DFT results

NbRh3 [Pm-3m]
functional: BEEF-vdW
lattice constant a: 3.908 Å
lab value: a = 3.865 Å (L1_2)

triclinic barium zinc diphosphate [P-1]
functional: BLYP
volume: 14.6 Å³ per atom
lab value: volume = 13.01 Å³/atom (diffraction)

Cs5P5Se12 [P-4], on the r2SCAN+rVV10 structure
functional: G0W0@r2SCAN, plus r2SCAN's shift by spin-orbit coupling
theoretical least direct gap: 3.00 eV
lab value: optical gap = 2.17 eV (approximate, absorption edge)

α-calcium difluoride
functional: PBE+D3
remark: without LO-TO splitting
highest zone-center phonon frequency: 317 cm⁻¹
lab value: highest zone-centre phonon = 320 cm⁻¹ (fluorite, Raman spectroscopy)

cubic gallium(III) antimonide
functional: OFR2
isotropic shear modulus: 33.4 GPa
isotropic Young's modulus: 85.2 GPa
isotropic Poisson's ratio: 0.274
elastic constant C11: 94.1 GPa
elastic constant C12: 47.1 GPa
elastic constant C13: 47.1 GPa
lab value: shear modulus = 34.2 GPa (isotropic average of measured elastic constants), Young's modulus = 76 GPa (cubic, 298 K), Poisson's ratio = 0.3 (sphalerite), C11 = 88.34 GPa (cubic), C12 = 40.4 GPa (single crystal, 298 K, adiabatic)

Ca2Ge [Pnma], on the r2SCAN structure
functional: G0W0@HSE06
theoretical band gap: 1.00 eV

rock-salt lanthanum monophosphide
functional: DFT-PBE
formation energy: -1.59 eV per atom
lab value: formation enthalpy = -72.2 kcal/mol (NaCl type)

orthorhombic Cs1 Se3 Y1 Zn1 [Cmcm]
functional: r2SCANh
formation energy: -1.71 eV per atom

Bi2Mo2O9 [P21/c]
functional: r2SCAN+rVV10
remark: without LO-TO splitting
highest zone-center phonon frequency: 919 cm⁻¹

Cs2ZnGe3Se8 [P212121]
functional: DFT-r2SCAN
volume: 31.8 Å³ per atom
lab value: volume = 30.14 Å³/atom (293 K, diffraction)

perovskite potassium trifluorozincate, with r2SCAN cell and atomic positions
functional: r2SCAN with independent particles and r2SCAN's gap, where absorption reaches 1 per μm
remark: by direct transitions alone, 1.97 eV above the indirect gap
theoretical optical gap: 6.61 eV

orthorhombic Ag1 Cs2 F4 [Cmce]
functional: revTPSS
spin moment of Ag: 0.54 μB

ε-iron monosilicide
functional: r2SCAN, Reuss's bound at 300 K
bulk modulus: 184 GPa
lab value: bulk modulus = 176 GPa (B20, single crystal, single-crystal X-ray diffraction)

alpha-SnS [Pnma], on the r2SCAN+rVV10 structure
functional: r2SCAN+rVV10 with independent particles and r2SCAN+rVV10's gap
remark: at long wavelengths
refractive index: 3.59
birefringence: 0.212
lab value: SnS (Pnma): refractive index = 3.6 (single crystal, doped, infrared reflectivity)

Ru2VGe [Fm-3m]
functional: r2SCAN+rVV10
lattice constant a: 5.967 Å

rock-salt sodium fluoride [Fm-3m]
functional: DFT-PBEsol
remark: of the electrons alone, at long wavelengths
refractive index: 1.38
birefringence: 0.000
lab value: refractive index = 1.3 (mean index, rounded)